* rhombohedral CdAlAsSe (space group R3m): DD-RSH-CAM with spin-orbit coupling offset of the lowest direct gap above the band gap calculated with DD-RSH-CAM 0.00 eV
* RbSH (space group I4/m): r2SCAN+rVV10 G-modulus 12 GPa, Young's modulus (Y) 30 GPa
* cubic BaSi2 (barium disilicide) (space group P4332), (310)-oriented surface: DFT-r2SCAN surface formation energy 0.8 J/m²
* monoclinic Gd3(BO3)2(OH)3 (space group Cc): DFT-r2SCAN (remark: the magnetic order is undecided) total magnetic moment per atom 0.4 μB per atom
* orthorhombic Cu2CdGeTe2S2 (space group Fmm2): DFT-HSE06 calculated direct gap Eg^dir 0.80 eV, calculated energy gap including spin-orbit interaction 0.72 eV
* InSiTe3 (space group P-31m): vdW-DF-cx calculated density 5.75 g cm⁻³, decomposition energy ΔEd (compound minus competing phases) -51 meV/atom
* monoclinic AgO (silver(II) oxide) (space group P21/c): DFT-HSE06 heat of formation 0.1 eV per atom; vs experiment: formation enthalpy = -12 kJ/mol (at 298 K)
* Fe13Ga3 (space group Amm2): DFT-r2SCAN calculated band gap Eg 0.0 eV
* hexagonal Ir7Sn4B3(10-10) slab (space group P63/m): DFT-r2SCAN workfunction 4.7 eV
* monoclinic Ti3GeO8 (space group P2/m): DFT-HSE06 calculated band gap Eg 3.2 eV
* tetragonal LaAl12 (space group I4/mmm): DFT-r2SCAN volume 18 Å^3/atom
* monoclinic Ag3VO4 (silver orthovanadate) (space group C2/c): DFT-HSE06 calculated direct gap Eg^dir 2.45 eV, calculated energy gap including spin-orbit interaction 2.03 eV